Compound & Symmetry & Case & Theory & Remark & Result & lab value \\
\hline
monoclinic ordered Cd0.5Hg0.5GaAlTe4 & No. 5 & - & PBEsol & - & average volume per atom 32 A^3/atom & - \\
PdNiGe2 & Pmn21 & (100) surface, 5.3 Å film & PBE & doubtful: it includes the strain energy of another functional's geometry & E_surf 1.2 J/m^2 & - \\
hexagonal TiSiC2 & No. 186 & arsenic atom occupying a carbon lattice site (AsC) (next to 1 Si and 3 Ti), on 1 of 16 sublattice sites & PBE & doubtful: the moment doesn't fit the electron count, so bands are partly filled on this k-mesh & net spin magnetic moment per cell 0.873 μ_B; maximum spin magnetic moment on a single atom 0.133 μ_B & - \\
monoclinic ordered Al0.5In0.25Ga0.25N & No. 8 & - & PBEsol & - & electron band mass 0.19 m_e & - \\
orthorhombic NiGe(1 0 0) slab & - & slab thickness = 8.0 Å & PBEsol & - & DOS within ~0.2 eV of EF 0.577 states/eV per atom & - \\
tetragonal CaSr2AsBr3 & No. 123 & - & PBEsol & doubtful & one-third of the trace of the high-frequency dielectric tensor 5.131; orientationally averaged refractive index in the long-wavelength limit 2.265 & - \\
BN & F-43m & (110) surface, 5.1 Å film & revTPSS & - & electron affinity 3.8 eV & BN (cubic, F-43m): electron affinity -0.3 eV \\
MgZn2O3 & Cm & neutral O vacancy (site 4 of 6), 36-atom cell, from the pure elements & PBEsol & doubtful: it includes the strain energy of another functional's geometry & formation energy 4.4 eV & - \\
rhombohedral BiAs3Al4O12 & No. 160 & - & MACE-MPA-0 (machine-learned potential) & - & formation energy per atom -2.2 eV atom⁻¹ & - \\
trigonal Al3Ga2InP6 & No. 157 & - & PBEsol & - & D_calc 3.422 g/cm3; mean distance to the closest neighbouring atom 2.374 Å; lattice parameter a 6.752 Å; cell length c 6.403 Å; average distance between In and its 4 nearest neighbours 2.530 Å; average distance between Ga and its 4 nearest neighbours 2.350 Å & - \\
Ga2Se3 & - & thin (010)-oriented layer, thickness ≈ 12 Å, Te substituted for the outermost Se & PBE & - & calculated bandgap energy 1.2 eV & - \\
Cs2SnBr2I4 & Imm2 & (110) surface, 13.7 Å film & PBE & - & ionization potential (IP) 5.8 eV & - \\
rhombohedral Sn3Se5S & No. 146 & - & PET-OMat-S (machine-learned potential) & doubtful: it includes the strain energy of another functional's geometry & ΔE_mix vs. P-3m1 SnS2 and P-3m1 SnSe2 3.466 meV/atom & - \\
monoclinic ordered Bi2Se0.5S2.5 & No. 6 & two-dimensional crystal, 1-layer-thick film & PBE+D3(BJ) & - & formation energy per atom -0.4 eV atom⁻¹ & - \\
monoclinic Bi2S3 & No. 12 & - & r2SCAN+D3(BJ) & - & average volume per atom 26 A^3/atom & Bi2S3 (Pnma): volume 25.11 Å³/atom (diffraction) \\
HfMn3Fe3Si4Ge2 & P1 & - & LDA & not the ground state; doubtful: it includes the strain energy of another functional's geometry & ΔE_mix vs. P2 HfMn3Fe3Ge6 and P2 HfMn3Fe3Si6 -5.327 meV/atom & - \\
tetragonal BiIn(0 0 1) slab & No. 129 & slab thickness = 20.1 Å & LDA & doubtful: it includes the strain energy of another functional's geometry & E_surf 0.3 J/m^2 & - \\
orthorhombic PtPd5Ge3 & No. 38 & - & PBEsol & - & DOS within ~0.2 eV of EF 0.238 states/eV per atom & - \\
triclinic SnBaNaKO4 & No. 2 & - & PBEsol & - & average distance between Na and its 5 nearest neighbours 2.530 Å & - \\
rhombohedral AgLiF2(10-10) slab & No. 166 & slab thickness = 4.3 Å & revPBE+D3(BJ) & - & electron affinity 4.1 eV & - \\
cubic Mo3SiC4 & No. 215 & - & PBEsol & doubtful: it includes the strain energy of another functional's geometry & ΔE_mix vs. F-43m SiC and F-43m MoC 190.8 meV/atom & - \\
monoclinic NbInO4 & - & - & PBE & - & calculated minimum direct band gap 3.290 eV & - \\
trigonal ordered W0.5Mo0.5S0.25Se1.75 & No. 156 & niobium atom occupying a tungsten lattice site (NbW) (site 2 of 2), on 1 of 6 sublattice sites & HSEsol & - & calculated width of the largest electronic gap close to EF 0.526 eV; calculated occupied-unoccupied gap 0.000 eV & - \\
orthorhombic AsNbO4 & No. 31 & - & PBE+D3(BJ) & - & calculated bandgap energy 2.6 eV & - \\